Simulation summary

We ran DFT (r2SCAN) on AuCu₉Pt₂ [P4/mmm] and found that its Fermi-level DOS projected onto Pt 5d orbitals (per eV per Pt atom) is 0.21, its Fermi-level DOS projected onto Cu 3d orbitals (per eV per Cu atom) is 0.11 and its Fermi-level DOS projected onto Au 5d orbitals (per eV per Au atom) is 0.047.
We ran DFT (r2SCAN) on Cu₄PdCa₂As₃ [P-4m2] and found that its interband imaginary permittivity ε″ at 3 eV is 11 and its interband imaginary permittivity ε″ at 5 eV is 7.1.
When RuZr₄Sc [C2/m] is calculated with DFT (r2SCAN), the C46 is -11.1 GPa.
We ran r²SCAN+rVV10 shifted to the HSE06 gap on CdCeRbTe₃ [Cmcm] and found that its calculated absorption onset energy minus bandgap is 0.84 eV, its optical absorption edge at 10 μm⁻¹ (direct transitions only) is 3.74 eV, its α at 589 nm (direct transitions only) is 0.00 per μm and its ideal solar conversion efficiency of a 0.5 micron thick PV cell without phonon-assisted absorption is 3.1 %.
When RuSc₂ [I4/mmm] is calculated with DFT (r2SCAN), the Bader volume averaged over Sc sites is 13.6 Å^3 and the Bader volume averaged over Ru sites is 32.4 Å^3.
We ran hybrid DFT (HSE06) on C₆H₆AgNO₄ [P2₁/c] and found that its calculated band gap is 3.15 eV.
We ran r²SCAN+U on SnPuNa₂Cl₈ [P2/m] and found that its distance to the convex hull is 82 meV per atom and its mass per unit volume is 3.41 g/cm3.
When AlTi₅Te₂ [I4/mcm] is calculated with DFT (r2SCAN), the ωp is 2.51 eV, the rms electron group velocity at EF is 2.22 ×10⁵ m/s, the ρλ is 18.9 ×10⁻¹⁶ Ω m², the lowest Drude plasma frequency is 2.16 eV, the maximum Drude plasma frequency is 3.09 eV and the ρ0λ along the best axis is 13.8 ×10⁻¹⁶ Ω m².
We ran DFT (r2SCAN) on AgSr₂Ge [P2₁/m] and found that its Fermi-level DOS projected onto Sr 4d orbitals (per eV per Sr atom) is 0.52, its Fermi-level DOS projected onto Ag 4d orbitals (per eV per Ag atom) is 0.042, its Fermi-level DOS projected onto Ge 4s orbitals (per eV per Ge atom) is 0.031 and its Fermi-level DOS projected onto Ge 4p orbitals (per eV per Ge atom) is 0.80.
We ran r²SCAN+rVV10 on SnGeTe₃ [P-31m] and found that its DOS at the Fermi level (SOC included) is 0.43 per eV per atom.
When GeOF₂ [C2/m] is calculated with r²SCAN+rVV10, the electron band mass is 0.52 m_e.
We ran r²SCAN shifted to the HSE06 gap on Cu6TaVSe8 [P-4m2] and found that its long-wavelength refractive index is 2.72, its ε∞ is 7.42, its n at 589 nm is 3.16, its birefringence Δn at long wavelengths is 0.001, its optical anisotropy Δn (589 nm) is 0.001 and its optical absorption edge at 1 μm⁻¹ (direct transitions only) is 2.29 eV.
When Ir₄MnY₂P₃ [P-4m2] is calculated with DFT (r2SCAN), the phosphorus 3p occupation number per atom is 3.6 and the EF-referenced center of mass of the occupied P 3p partial DOS is -5.60 eV.
We ran r²SCAN+rVV10 on wurtzite indium phosphide [P6₃mc] and found that its electron mass m* in the basal (ab) plane is 0.098 m_e and its electron m* (∥ c) is 0.081 m_e. Experiment gives InP (P63mc) an electron mass of 0.093 m_e (nanostructure, in the basal plane, magneto-photoluminescence up to 29 T) and an electron mass of 0.078 m_e (nanostructure, along c, magneto-photoluminescence up to 29 T).
We ran hybrid DFT (HSE06) on C₁₈H₁₃FO₂ [P2₁] and found that its calculated lowest direct bandgap is 2.84 eV and its calculated fundamental gap including spin–orbit effects is 2.84 eV.
When AuNiY₂ [P2₁/m] is calculated with DFT (r2SCAN), the ΔHf is -0.64 eV/atom.